Calculations on W4VN5 in I4/m (at 3 GPa) with r2SCAN meta-GGA yield a cell volume per atom of 10.1 Å3/atom. Calculations on MgZnO2 in P4/mmm (+1.5% biaxial strain in the (001) plane) with PBE0@PBE yield a calculated bandgap of 4.03 eV. In the lab, MgZnO2 (alloy, P63mc) shows a band gap of 4.5 eV (film).